Calculated properties

- TaAs (space group Cmcm): HSE volume 17 Å3/atom
- C<sub>6</sub>Al<sub>2</sub>Cl<sub>10</sub>N<sub>2</sub>S<sub>4</sub> (space group P-1, no. 2), at 1 GPa: HSE06+D3 volume 21 Å3/atom; vs experimental value: C6Al2Cl10N2S4 (P-1) at ambient pressure: volume = 22.63 Å³/atom (293 K, diffraction)
- ZnGeF<sub>6</sub> (space group P-31c, no. 163): OFR2 volume 11 Å3/atom
- A15 V3Pt (space group Pm-3n), -3% uniaxial strain along [111]: MEAM (force field) volume 14 Å3/atom; vs experimental value: unstrained V3Pt (Pm-3n): volume = 13.95 Å³/atom (diffraction)
- SrMgCu2As2 (space group P-3m1): PET-MAD-S 1.6 (machine-learned potential) volume 19 Å3/atom
- C<sub>13</sub>H<sub>16</sub>Ru (space group P2<sub>1</sub>2<sub>1</sub>2<sub>1</sub>, no. 19), at 4 GPa: HSE06+D3 volume 7 Å3/atom; vs experimental value: C13H16Ru (P212121) at ambient pressure: volume = 8.90 Å³/atom (150 K, diffraction)
- GeO<sub>2</sub> (space group C2/m, no. 12): r²SCAN volume 22 Å3/atom; vs experimental value: GeO2 (P42/mnm): volume = 9.23 Å³/atom (diffraction)
- Hf<sub>2</sub>TiRu (space group P4/mmm, no. 123), +0.75% equibiaxial strain in (001): MACE-MPA-0 (machine-learned potential) volume 19 Å3/atom